First-principles data

formula & symmetry & case & observed & functional & volume [Å³ per atom] \\
\hline
Ca$_2$CdSe$_4$Zn & P4/mmm & - & - & SevenNet-l3i5 (machine-learned potential) & 24.4 \\
rock-salt indium(III) nitride & Fm$\bar{3}$m & - & InN (P63mc): volume 15.39 Å³/atom (diffraction) & DFT (PBEsol) & 12.5 \\
IrPt2NiSi4 & Pm & -3% biaxial strain in the (100) plane & - & DFT (LDA) & 13.3 \\
Al$_5$InSb$_6$ & P3m1 & - & - & PET-OMAD-S+D3(BJ) (machine-learned potential) & 29.0 \\
Li5PS4Cl2 & Amm2 & -1.5% uniaxial strain along [010] & - & rev-vdW-DF2 & 18.4 \\
Al$_2$In$_2$KNa$_3$ & P$\bar{4}$m2 & +1% uniaxial strain parallel to [110] & - & DFT (PBEsol) & 24.1 \\
Ta2SiGe & Immm & - & - & DFT (r2SCAN) & 16.2 \\
SSe$_3$W$_2$ & P$\bar{6}$m2 & P$\bar{6}$m2 ordered phase, 15% dissimilar pairs & - & PET-OMAD-S+D3(BJ) (machine-learned potential) & 18.2 \\
cuprite (copper(I) oxide) & - & - & volume 12.96 Å³/atom (diffraction) & MACE-MPA-0 (machine-learned potential) & 13.2 \\
MnFe2Ni9 & P-3m1 & - & - & DFT (PBEsol) & 10.7 \\
AlCl3 & R-3c & - & AlCl3 (C2/m): volume 22.09 Å³/atom (diffraction) & PET-OMat-S+D3(BJ) (machine-learned potential) & 20.0 \\
CMoSnTi & Pmm2 & - & - & MACE-MPA-0 (machine-learned potential) & 17.3 \\
Na2MoO4 & Fd-3m & - & volume 13.50 Å³/atom (298 K, diffraction) & CHGNet 0.3.0 (machine-learned potential) & 14.1 \\
As$_2$In$_4$PSb & P3m1 & P3m1 ordered phase, 10% dissimilar pairs & - & DFT (PBEsol) & 29.0 \\
Co$_3$Fe$_2$Ni$_3$ & P$\bar{4}$m2 & ε$_{biax}$ = +0.5% in the (001) plane & - & PET-OMat-S (machine-learned potential) & 11.0 \\
CeZn5 & P6/mmm & -1.2% biaxial strain in the (11-20) plane & unstrained CeZn5 (P6/mmm): volume 18.21 Å³/atom (diffraction) & PET-OMat-S (machine-learned potential) & 17.6 \\